AlYF₆ (space group Fm-3m) by r2SCAN => softest optical mode frequency at q = 0 (negative if unstable) -25.45 1/cm
SnInSb (space group P3m1), uniaxially strained by -0.75% along [0001] by HSE06 => mean atomic volume 29.4 Å^3/atom
NbHf₂Sb (space group P4/mmm) by PET-OMat-S (machine-learned potential) => mean atomic volume 20.9 Å^3/atom
YAl2Ga2N5 (space group R3m), on the lattice of ScAl2Ga2N5 by DD-r2SCANH => calculated Eg^dir 3.886 eV
NiCaGe (space group P4/nmm) by r2SCAN => lattice parameter a 4.167 Å, lattice parameter c 6.595 Å, D_calc 4.971 g cm⁻³, average nearest-neighbor distance 2.594 Å; vs experimental value: a = 4.193, c = 6.626 Å (X-ray diffraction)
Al₂In₃Sb₂As₃ (space group R3m) by N12 (remark: without LO-TO splitting) => ω_max(Γ) 355 1/cm
ZnHg₂Cd₂S₅ (space group I-4m2) by r2SCAN => softest optical mode frequency at q = 0 (negative if unstable) 24.34 1/cm
Al₂La₆O (space group Fm-3m) by SevenNet-0 (machine-learned potential) => ΔEf -0.78 eV atom⁻¹
AgPtRhNb (space group I-4m2) by r2SCAN => DOS within ~0.2 eV of EF 0.413 states/eV per atom, average Fermi velocity 5.704 10⁵ m/s, ħω_p (directional average) 4.962 eV, Drude plasma frequency for light polarized in the basal plane 4.496 eV, ωp ∥ c 5.782 eV, ρ × λ (directional average) 12.22 10⁻¹⁶ Ω m²
SnZn (space group Pm-3m) by r2SCAN+SOC => DOS within ~0.2 eV of EF 0.436 states/eV per atom, average Fermi velocity 13.92 10⁵ m/s
K₃RbN₄F₂ (space group Cm) by LDA => calculated E_gap 0.00 eV
CuYS₂ (space group P3m1) by PET-OMAD-S (machine-learned potential) => mean atomic volume 19.4 Å^3/atom; vs experimental value: CuYS2 (Pnma): volume = 21.06 Å³/atom (diffraction)
Zn₃Au₂Sr₂Si₃ (space group C2) by HSE12+SOC => mean atomic volume 20.1 Å^3/atom
ZnPtF₄ (space group I-4), in the unit cell of PdZnF₄ by PBEsol => calculated Eg^dir 2.211 eV
VSiGe (space group P3₂12) by r2SCAN+rVV10 => DOS within ~0.4 eV of EF 0.462 states/eV per atom
LiScCaS₃ (space group C2/m) by r2SCAN => static dielectric constant 17.1
MgMn6Se5Te2 (space group R3m), on the lattice of MgZn6Se5Te2 by r2SCAN => average nearest-neighbor distance 2.515 Å, mean Mn-site bond distance (CN = 4) 2.522 Å
TiMgF₆ (space group Fm-3m) by r2SCAN (remark: doubtful) => harmonic mean of the directional hole effective masses 3.093 mₑ
MoBr₃ (space group C2/m), in the unit cell of MoCl₃ by LC-ωPBE => maximum site-projected spin moment 2.111 μ_B
Nb₅Ta₂ (space group R-3m) by r2SCAN => DOS within ~0.2 eV of EF 1.354 states/eV per atom
GaRhSr (space group P4/nmm), under biaxial strain of +1.5% in the (001) plane, other dimensions fixed by MACE-MPA-0 (machine-learned potential) => softest optical mode frequency at q = 0 (negative if unstable) 84.26 1/cm
Ba2Au2CoO2Se2 (space group I4/mmm), on the lattice of Ba2Ag2CoO2Se2 by PBEsol => DOS within ~0.2 eV of EF 0.463 states/eV per atom, spin polarisation in the vicinity of the Fermi level -72.81 %, maximum site-projected spin moment 1.990 μ_B
Ta2VN3 (space group Ima2) by PBEsol (remark: without LO-TO splitting) => ω_max(Γ) 740 1/cm
CaIn3 (space group Pm-3m) by r2SCAN => electrical resistivity at 300 K 11.7 μΩ cm
Hg₄Se₃S (space group Amm2), under an applied pressure of 4 GPa by HSEsol => calculated Eg^dir 0.203 eV
BeGePAs (space group Cc) by r2SCAN => ΔEf -0.29 eV atom⁻¹
Sn₂Rh₂Ba (space group I4/mmm) by r2SCAN => DOS within ~0.2 eV of EF 0.399 states/eV per atom
ZrScGe₄ (space group F-43m) by HSE06 => ΔEf -0.03 eV atom⁻¹
GaIBr (space group C2/m) by vdW-DF-cx => ΔEf -0.93 eV atom⁻¹
Cd₅SSe₃Te (space group Imm2) by r2SCAN => D_calc 5.431 g cm⁻³, average nearest-neighbor distance 2.650 Å, lattice parameter a 4.372 Å, b lattice parameter 4.373 Å, lattice parameter c 30.66 Å, mean Cd-site bond distance (CN = 4) 2.672 Å
AgCu₂Sr₂ (space group Immm) by r2SCAN => mean atomic volume 24.0 Å^3/atom
Zn₂Cd₄Se₅Te (space group P3m1) by Stillinger-Weber (force field) => G_Hill 28.35 GPa, VRH Young's modulus 72.97 GPa, elastic stiffness coefficient c11 99.66 GPa, elastic stiffness coefficient c12 40.21 GPa, elastic stiffness coefficient c13 34.05 GPa, elastic stiffness coefficient c33 97.59 GPa